Simulation summary

GGA-PBEsol predicts that Cd5HgS5Se in P31m has a bulk modulus of 59 GPa.
HSE gives the (010) surface plane of Ag2GeS3 in Cmc21 (10.4-Å-thick slab) a calculated band gap of 2.05 eV. Measurements on Ag2GeS3 (Cmc21) find an optical gap of 2.04 eV (extrapolated as for an indirect gap, at an unstated temperature, by diffuse reflectance, on a polycrystalline sample).
revTPSS predicts that neutral antisite Ti on the Si sublattice in TiSiC2 in P3m1 (36-atom simulation cell, with respect to the elemental phases) (remark: doubtful: it includes the strain energy of another functional's geometry) has a formation energy of -0.37 eV.
LAK gives a sheet of SiC in P-6m2 (2 layers) a calculated smallest direct gap of 2.449 eV. In experiments on bulk SiC (cubic, F-43m), the smallest direct gap is 6.0 eV (300 K).
WC gives a substitutional As impurity at the Si site in fluorite-type nickel disilicide (substitution level 1/16) a density of states within about 0.4 eV of the Fermi level of 0.292 states/eV per atom.
PBE0@PBE gives the (10-10) surface plane of bromellite (beryllium oxide) (9.3-Å-thick slab) a calculated band gap of 8.03 eV. In the lab, bulk BeO (P63mc) shows a band gap of 10.4 eV.
revPBE predicts that the (001) surface plane of galena (lead sulfide) (5.9-Å-thick slab) has a calculated band gap of 1.66 eV. When bulk PbS (cubic, Fm-3m) is measured, the band gap is 0.41 eV (298 K).
GGA-PBE gives a neutral missing Cl atom (site 1 of 2) in ordered Cs0.5Rb0.5O3Cl in R3m (30-atom supercell) a net spin moment of the cell of 1.002 μB and a largest spin moment on one atom of 0.334 μB.
GGA-PBEsol gives the (11-20) surface plane of KTiPBr in R3m (5.7-Å-thick slab) (remark: doubtful: the cells may differ in a second way, such as a distortion that only some of them made, so their differences needn't come from the stated change) a magnetic moment of 0.08 μB/atom.
MACE-MPA-0 (machine-learned potential) predicts that the (110) surface of CoNiCdGe in P4mm (6.0 Å film) has a surface energy of 0.97 J/m2.
GGA-PBE gives the (10-10) surface plane of K2HgAs in P63/mmc (4.5-Å-thick slab) a calculated band gap of 0.00 eV.
GGA-PBEsol predicts that a substitutional In impurity at the Ti site (site 2 of 2) in ordered Hf0.25Zr0.25Ti0.5O2 in Pm (substitution level 1/4) has a calculated widest gap near the Fermi level of 3.431 eV and a calculated gap between filled and empty levels of 0.000 eV.